1. zirconium diantimonide in I4/mcm: PBEsol (remark: doubtful) ab-plane electron-phonon resistivity at room temperature 46.08 μΩ cm, e-ph resistivity at room temperature (I ∥ c) 36.76 μΩ cm, λ$_{ep}$ 0.090, electronic MFP λ$_e$ (T = 300 K) 22.26 nm
2. AuBaSn in P6$_3$/mmc: r2SCAN ab-plane electron-phonon resistivity at room temperature 54.87 μΩ cm, e-ph resistivity at room temperature (I ∥ c) 524.5 μΩ cm, λ$_{ep}$ 0.792, electronic MFP λ$_e$ (T = 300 K) 2.472 nm
3. anti-CdI2-type dititanium oxide: r2SCAN ab-plane electron-phonon resistivity at room temperature 27.68 μΩ cm, e-ph resistivity at room temperature (I ∥ c) 12.37 μΩ cm, λ$_{ep}$ 0.247, electronic MFP λ$_e$ (T = 300 K) 8.352 nm
4. vanadium in Im$\bar{3}$m, -0.75% uniaxial strain along [111]: PBEsol ab-plane electron-phonon resistivity at room temperature 24.37 μΩ cm, e-ph resistivity at room temperature (I ∥ c) 24.38 μΩ cm, λ$_{ep}$ 1.618, electronic MFP λ$_e$ (T = 300 K) 1.583 nm; vs lab value: unstrained V (Im-3m): electron–phonon coupling constant 0.6 (empirical, from tunnelling, Tc and specific heat); unstrained V (bcc, Im-3m): resistivity 19.6 μΩ cm (293 K), resistivity 20 μΩ cm (298 K)
5. N$_6$Nb$_5$Ti in P$\bar{6}$2m: r2SCAN ab-plane electron-phonon resistivity at room temperature 48.01 μΩ cm, e-ph resistivity at room temperature (I ∥ c) 22.83 μΩ cm, λ$_{ep}$ 0.348, electronic MFP λ$_e$ (T = 300 K) 5.849 nm
6. IrRu$_3$ in P$\bar{6}$m2: r2SCAN ab-plane electron-phonon resistivity at room temperature 7.603 μΩ cm, e-ph resistivity at room temperature (I ∥ c) 9.094 μΩ cm, λ$_{ep}$ 0.432, electronic MFP λ$_e$ (T = 300 K) 7.444 nm
7. TiZnZr in P4/nmm: r2SCAN ab-plane electron-phonon resistivity at room temperature 62.04 μΩ cm, e-ph resistivity at room temperature (I ∥ c) 142.0 μΩ cm, λ$_{ep}$ 0.816, electronic MFP λ$_e$ (T = 300 K) 1.702 nm
8. HfInIrRh in I$\bar{4}$m2: r2SCAN ab-plane electron-phonon resistivity at room temperature 52.44 μΩ cm, e-ph resistivity at room temperature (I ∥ c) 3.762 μΩ cm, λ$_{ep}$ 0.181, electronic MFP λ$_e$ (T = 300 K) 18.46 nm
9. CSTi$_2$ in R3m: r2SCAN (remark: doubtful) ab-plane electron-phonon resistivity at room temperature 22.27 μΩ cm, e-ph resistivity at room temperature (I ∥ c) 40.06 μΩ cm, λ$_{ep}$ 0.064, electronic MFP λ$_e$ (T = 300 K) 27.83 nm; vs lab value: CSTi2 (211 MAX phase, P63/mmc): resistivity 52 μΩ cm (300 K); CSTi2 (MAX phase, P63/mmc): resistivity 52 μΩ cm (300 K, residual resistivity ratio 2.3)
10. BaAgAl3 in I4mm, on the lattice of BaAgGa3: PBEsol ab-plane electron-phonon resistivity at room temperature 23.31 μΩ cm, e-ph resistivity at room temperature (I ∥ c) 30.98 μΩ cm, λ$_{ep}$ 0.498, electronic MFP λ$_e$ (T = 300 K) 6.216 nm
11. Nb5MoCN5 in P3m1: PBEsol (remark: doubtful) ab-plane electron-phonon resistivity at room temperature 18.82 μΩ cm, e-ph resistivity at room temperature (I ∥ c) 730.9 μΩ cm, λ$_{ep}$ 0.181, electronic MFP λ$_e$ (T = 300 K) 9.463 nm
12. AuInLaPd in R3m: r2SCAN ab-plane electron-phonon resistivity at room temperature 27.09 μΩ cm, e-ph resistivity at room temperature (I ∥ c) 78.86 μΩ cm, λ$_{ep}$ 0.848, electronic MFP λ$_e$ (T = 300 K) 4.413 nm
13. Mo$_5$NbTa$_2$ in I4/mmm: r2SCAN ab-plane electron-phonon resistivity at room temperature 4.662 μΩ cm, e-ph resistivity at room temperature (I ∥ c) 4.635 μΩ cm, λ$_{ep}$ 0.247, electronic MFP λ$_e$ (T = 300 K) 18.18 nm
14. CuInSb in P4/nmm: r2SCAN ab-plane electron-phonon resistivity at room temperature 9.975 μΩ cm, e-ph resistivity at room temperature (I ∥ c) 13.39 μΩ cm, λ$_{ep}$ 0.461, electronic MFP λ$_e$ (T = 300 K) 10.80 nm
15. MoP$_4$Ta$_2$Ti in P3m1: PBEsol (remark: doubtful) ab-plane electron-phonon resistivity at room temperature 59.95 μΩ cm, e-ph resistivity at room temperature (I ∥ c) 56.15 μΩ cm, λ$_{ep}$ 0.191, electronic MFP λ$_e$ (T = 300 K) 6.585 nm
16. Ag3Al5 in P4mm: r2SCAN ab-plane electron-phonon resistivity at room temperature 5.118 μΩ cm, e-ph resistivity at room temperature (I ∥ c) 12.92 μΩ cm, λ$_{ep}$ 0.313, electronic MFP λ$_e$ (T = 300 K) 17.95 nm
17. PdRh$_2$Zn in I$\bar{4}$m2: r2SCAN ab-plane electron-phonon resistivity at room temperature 25.78 μΩ cm, e-ph resistivity at room temperature (I ∥ c) 66.40 μΩ cm, λ$_{ep}$ 0.357, electronic MFP λ$_e$ (T = 300 K) 5.527 nm
18. AuPd$_2$Sn$_2$ in P3m1: PBEsol ab-plane electron-phonon resistivity at room temperature 15.41 μΩ cm, e-ph resistivity at room temperature (I ∥ c) 30.07 μΩ cm, λ$_{ep}$ 0.340, electronic MFP λ$_e$ (T = 300 K) 9.644 nm
19. CaSbY in P4/nmm, on the lattice of CaScSb: PBEsol (remark: doubtful) ab-plane electron-phonon resistivity at room temperature 130.4 μΩ cm, e-ph resistivity at room temperature (I ∥ c) 207.0 μΩ cm, λ$_{ep}$ 0.968, electronic MFP λ$_e$ (T = 300 K) 5.837 nm
20. Pt in Fm-3m, +0.75% biaxial strain in the (111) plane: r2SCAN ab-plane electron-phonon resistivity at room temperature 10.46 μΩ cm, e-ph resistivity at room temperature (I ∥ c) 9.703 μΩ cm, λ$_{ep}$ 0.678, electronic MFP λ$_e$ (T = 300 K) 5.089 nm; vs lab value: unstrained Pt (Fm-3m): electron–phonon coupling constant 0.6 (empirical, from tunnelling, Tc and specific heat); unstrained Pt (cubic, Fm-3m): resistivity 10.5 μΩ cm (293 K)
21. TiVW in P3m1: r2SCAN ab-plane electron-phonon resistivity at room temperature 33.74 μΩ cm, e-ph resistivity at room temperature (I ∥ c) 24.80 μΩ cm, λ$_{ep}$ 0.744, electronic MFP λ$_e$ (T = 300 K) 3.380 nm
22. C$_3$TaTi$_2$ in P4/nmm: PBEsol ab-plane electron-phonon resistivity at room temperature 19.65 μΩ cm, e-ph resistivity at room temperature (I ∥ c) 30.00 μΩ cm, λ$_{ep}$ 0.482, electronic MFP λ$_e$ (T = 300 K) 6.570 nm
23. dimolybdenum carbide in P$\bar{3}$m1: PBEsol ab-plane electron-phonon resistivity at room temperature 13.39 μΩ cm, e-ph resistivity at room temperature (I ∥ c) 8.027 μΩ cm, λ$_{ep}$ 0.439, electronic MFP λ$_e$ (T = 300 K) 7.210 nm; vs lab value: Mo2C (Pbcn): electron–phonon coupling constant 0.51 (polycrystal, by McMillan's formula, inverted McMillan formula); Mo2C (hexagonal, P63/mmc): resistivity 41 μΩ cm (single crystal, along c, approximate, annealed at 2200 C for 4 h); Mo2C (phase not stated): resistivity 97 μΩ cm
24. MoTa$_2$Zr in P4/mmm: r2SCAN ab-plane electron-phonon resistivity at room temperature 29.41 μΩ cm, e-ph resistivity at room temperature (I ∥ c) 43.34 μΩ cm, λ$_{ep}$ 1.041, electronic MFP λ$_e$ (T = 300 K) 2.684 nm
25. Mo$_3$TaW$_2$ in P4mm: r2SCAN ab-plane electron-phonon resistivity at room temperature 5.075 μΩ cm, e-ph resistivity at room temperature (I ∥ c) 5.649 μΩ cm, λ$_{ep}$ 0.250, electronic MFP λ$_e$ (T = 300 K) 18.77 nm
26. AuCu$_2$In$_2$ in P3m1, on the lattice of Ni2AuIn2: PBEsol ab-plane electron-phonon resistivity at room temperature 5.566 μΩ cm, e-ph resistivity at room temperature (I ∥ c) 9.029 μΩ cm, λ$_{ep}$ 0.265, electronic MFP λ$_e$ (T = 300 K) 18.49 nm
27. Mo$_4$TaTiW$_2$ in R$\bar{3}$m: r2SCAN ab-plane electron-phonon resistivity at room temperature 5.583 μΩ cm, e-ph resistivity at room temperature (I ∥ c) 5.379 μΩ cm, λ$_{ep}$ 0.250, electronic MFP λ$_e$ (T = 300 K) 15.23 nm
28. AlCHfNb in P6$_3$mc: r2SCAN ab-plane electron-phonon resistivity at room temperature 19.20 μΩ cm, e-ph resistivity at room temperature (I ∥ c) 21.70 μΩ cm, λ$_{ep}$ 0.270, electronic MFP λ$_e$ (T = 300 K) 10.73 nm
29. CuMo$_4$ in I4/m, on the lattice of Mo4Ag: r2SCAN ab-plane electron-phonon resistivity at room temperature 60.25 μΩ cm, e-ph resistivity at room temperature (I ∥ c) 38.86 μΩ cm, λ$_{ep}$ 1.151, electronic MFP λ$_e$ (T = 300 K) 2.308 nm
30. AsC$_2$SbTa$_4$ in P$\bar{6}$m2: r2SCAN ab-plane electron-phonon resistivity at room temperature 39.01 μΩ cm, e-ph resistivity at room temperature (I ∥ c) 37.08 μΩ cm, λ$_{ep}$ 0.731, electronic MFP λ$_e$ (T = 300 K) 4.293 nm
31. C$_4$Si$_2$TaTi in P3m1: r2SCAN (remark: doubtful) ab-plane electron-phonon resistivity at room temperature 140.9 μΩ cm, e-ph resistivity at room temperature (I ∥ c) 396.7 μΩ cm, λ$_{ep}$ 0.692, electronic MFP λ$_e$ (T = 300 K) 1.831 nm
32. Al$_2$LaZn$_2$ in I4/mmm: r2SCAN ab-plane electron-phonon resistivity at room temperature 11.57 μΩ cm, e-ph resistivity at room temperature (I ∥ c) 22.75 μΩ cm, λ$_{ep}$ 0.280, electronic MFP λ$_e$ (T = 300 K) 13.29 nm